Simulation summary

compound, space group, case, theory, remark, result, expt.
N1 O1 Ta1, "I41md, #109", +1.5% biaxial strain in the (001) plane, r2SCAN meta-GGA, -, volume 13 Å³/atom, unstrained N1 O1 Ta1 (P21/c): volume 10.76 Å³/atom (diffraction)
Al2 Au1 Mg4 Pt3, "C2, #5", -, DFT (PBEsol), -, formation energy -0.7 eV/atom, -
Al1 B1 N2, "Pmn21, #31", -0.5% biaxial strain in the (001) plane, DFT (PBEsol), -, volume 8 Å³/atom, -
S2 Sc3 Se2, "C2/m, #12", +2% biaxial strain in the (001) plane, DFT (PBEsol), -, volume 21 Å³/atom, -
Pd1 Sr1 Te1, "P-6m2, #187", -, rev-vdW-DF2, without LO-TO splitting, highest zone-center phonon frequency 162 cm-1, -
Ruddlesden-Popper strontium orthotitanate, -, +2.4% shear strain between [110] and [001], r2SCAN meta-GGA, -, energy relative to the unstrained cell 1.782 meV/atom; shear stress 1.750 GPa, -
Cs3 Rb5 S4, "Pm, #6", -, DFT (PBEsol), -, elastic Debye temperature 111.4 K, -
HfSiC2, P63mc, -, GLLB-SC, -, mean electron effective mass 0.42 m_e, -
InAg2Sb, Pmmm, -, DFT (PBEsol), doubtful, mean Fermi velocity 8.361 10⁵ m/s, -
Ba4Pd4Te3Se, Imm2, -, DFT (PBEsol), -, density of states within about 0.4 eV of the Fermi level 0.175 states/eV per atom, -
AlB2-type yttrium disilicide, -, "+3.6% uniaxial strain along [1-100], other dimensions held", SevenNet-0 (machine-learned potential), -, lowest optical phonon at the zone centre (negative if imaginary) -36.59 cm⁻¹, -
Ba1 Ni1 P2 V1, "I-4m2, #119", -0.8% biaxial strain in the (110) plane, mTASK, -, density of states within about 0.2 eV of the Fermi level 0.309 states/eV per atom; spin polarisation near the Fermi level 17.36 %; largest spin moment on one atom 1.778 μB, -